Task: estimate the DFT (PBEsol) result for La2NiCuSb4 in P-4m2.
Answer: density 7.746 g/cm³, mean distance to the nearest neighbour 2.873 Å, lattice constant a 4.387 Å, lattice constant c 9.880 Å and mean distance from the Ni site to its 4 nearest neighbours 2.580 Å

Q: What does DFT (PBEsol) give for CeNi2B2C in I4/mmm?
A: The density is 7.420 g/cm³, the mean distance to the nearest neighbour is 1.862 Å, the lattice constant a is 3.596 Å, the lattice constant c is 10.08 Å and the mean distance from the Ce site to its 4 nearest neighbours is 2.543 Å.
Measurements on it find a = 3.638 Å (298 K).

Task: estimate the DFT (PBE) result for AlSi2TaO8 in I-4m2.
Answer: density 5.401 g/cm³, mean distance to the nearest neighbour 1.703 Å, lattice constant a 6.329 Å, lattice constant c 6.019 Å and mean distance from the Al site to its 8 nearest neighbours 2.129 Å

Q: What does DFT (PBEsol) give for α-quartz SiO2 in P3221?
A: The density is 2.578 g/cm³, the mean distance to the nearest neighbour is 1.621 Å, the lattice constant a is 4.958 Å, the lattice constant c is 5.453 Å and the shortest distance from Si to another atom is 1.621 Å.
In the lab, it shows a density of 2.65 g/cm³ (β-quartz (low-temperature form, trigonal), 293 K) and a = 4.903, c = 5.393 Å (quartz).

Q: What does DFT (PBEsol) give for La2NiAlO6 in P4/mmm?
A: The density is 7.073 g/cm³, the mean distance to the nearest neighbour is 2.036 Å, the lattice constant a is 5.308 Å, the lattice constant c is 3.829 Å and the mean distance from the Ni site to its 6 nearest neighbours is 1.895 Å.

Task: estimate the DFT (PBEsol) result for Mo2CrN3 in R-3c.
Answer: density 8.575 g/cm³, mean distance to the nearest neighbour 2.093 Å, lattice constant a 4.832 Å and lattice constant c 16.43 Å

Task: estimate the DFT (PBEsol) result for Ga3AlSb4 in Cm (46% unlike-species pairs, Cm ordering).
Answer: density 5.223 g/cm³, mean distance to the nearest neighbour 2.649 Å, lattice constant a 15.01 Å, lattice constant b 8.665 Å, lattice constant c 7.502 Å and β of the conventional cell 109.5 °

Task: estimate the r2SCAN meta-GGA result for NbSi2C3 in P3m1.
Answer: density 4.396 g/cm³, mean distance to the nearest neighbour 1.931 Å, lattice constant a 3.166 Å, lattice constant c 16.11 Å and mean distance from the Nb site to its 4 nearest neighbours 2.075 Å

Task: estimate the DFT-LDA result for Al5InN6 in P-3m1.
Answer: density 5.257 g/cm³, mean distance to the nearest neighbour 2.045 Å, lattice constant a 2.909 Å, lattice constant c 14.38 Å and mean distance from the Al site to its 6 nearest neighbours 2.033 Å

Task: estimate the DFT (PBE) result for GeSn2N4 in I-42d.
Answer: density 6.267 g/cm³, mean distance to the nearest neighbour 1.931 Å, lattice constant a 7.387 Å, lattice constant c 7.110 Å and mean distance from the Sn site to its 4 nearest neighbours 2.078 Å

Q: What does r2SCAN meta-GGA give for Si2GeO6 in C222 (external pressure of 20 GPa)?
A: The density is 4.168 g/cm³, the mean distance to the nearest neighbour is 1.612 Å, the shortest distance from Si to its first shell of neighbours is 1.579 Å, the longest distance from Si to its first shell of neighbours is 1.609 Å and the change in volume is -31.49 %.

Task: estimate the DFT (PBE) result for CaMg2Sb2 in P-3m1.
Answer: density 3.821 g/cm³, mean distance to the nearest neighbour 2.951 Å, lattice constant a 4.689 Å, lattice constant c 7.582 Å and mean distance from the Mg site to its 7 nearest neighbours 3.087 Å
In the lab, it shows a density of 3.95 g/cm³ (Al2CaSi2 type, direct density measurement) and a = 4.649, c = 7.561 Å (polycrystal, powder X-ray diffraction).

Q: What does PBE+D3(BJ) give for Ga2TeSe in P3m1 (17% unlike-species pairs, P3m1 ordering)?
A: The density is 5.294 g/cm³, the mean distance to the nearest neighbour is 2.517 Å, the lattice constant a is 3.937 Å and the lattice constant c is 32.34 Å.

Q: What does r2SCAN meta-GGA give for Sn2Si3GeP8 in Pm?
A: The density is 3.362 g/cm³, the mean distance to the nearest neighbour is 2.299 Å, the lattice constant a is 9.799 Å, the lattice constant b is 3.714 Å, the lattice constant c is 9.849 Å and the β of the conventional cell is 117.8 °.

Task: estimate the DFT (PBE) result for Pd5Pb3 in Pbam.
Answer: density 12.23 g/cm³, mean distance to the nearest neighbour 2.794 Å, lattice constant a 5.841 Å, lattice constant b 11.17 Å, lattice constant c 4.804 Å and mean distance from the Pb site to its 12 nearest neighbours 3.116 Å

Q: What does DFT (PBEsol) give for MgZnSn2O6 in R3?
A: The density is 6.161 g/cm³, the mean distance to the nearest neighbour is 2.038 Å, the lattice constant a is 5.294 Å, the lattice constant c is 14.10 Å and the mean distance from the Sn site to its 6 nearest neighbours is 2.089 Å.